| compound | space group | system | experimental value | theory | remark | calculated band gap [eV] |
|---|---|---|---|---|---|---|
| Lu2NO | No. 227 | - | - | GGA-PBEsol | - | 0.00 |
| trirutile VTa2O6 | - | +2% biaxial strain in the (100) plane, other dimensions held | - | mBEEF | not the ground state | 0.39 |
| MgHg3CdTe5 | No. 160 | at 3 GPa | - | HSE | - | 0.72 |
| CrTlO2Cl2 | No. 25 | spins alternating (001) planes | - | HSE | - | 2.60 |
| Lu2SSe2 | No. 71 | - | - | r2SCAN0 | - | 2.72 |
| SnTa3 | No. 223 | +2% uniaxial strain along [111] | unstrained SnTa3 (A15, Pm-3n): band gap 0 eV (a metal, no gap) | r²SCAN | - | 0.00 |
| Zn3Mg3Se5Te | No. 156 | - | - | HLE16 | - | 2.01 |
| HgCsNO3Cl2 | No. 194 | +0.5% biaxial strain in the (10-10) plane | unstrained HgCsNO3Cl2 (P63/mmc): band gap 3.1 eV | HSE | - | 4.64 |
| Sr2TeSe2 | I4/mmm | at 1 GPa | - | M08-HX | - | 3.87 |
| InCu2BS4 | No. 82 | - | - | r2SCAN+D3(BJ) | - | 1.55 |
| TiS2Br2 | No. 12 | on the lattice of ZrS2Br2 | - | CAM-B3LYP | - | 4.98 |
| Al2CaSrO5 | No. 8 | - | - | sX-LDA | - | 4.61 |
| TaZrTiSe6 | No. 156 | +3% biaxial strain in the (0001) plane, other dimensions held | - | HSE | - | 0.00 |
| PdS6Br2 | No. 2 | -1% uniaxial strain along [001] | - | SOGGA11-X | - | 4.03 |
| In2Ga2P3As | No. 35 | Cmm2 order | - | evGW@r2SCAN | - | 1.57 |
| MgHg3CdSe5 | No. 44 | at 3 GPa | - | HSE | - | 0.89 |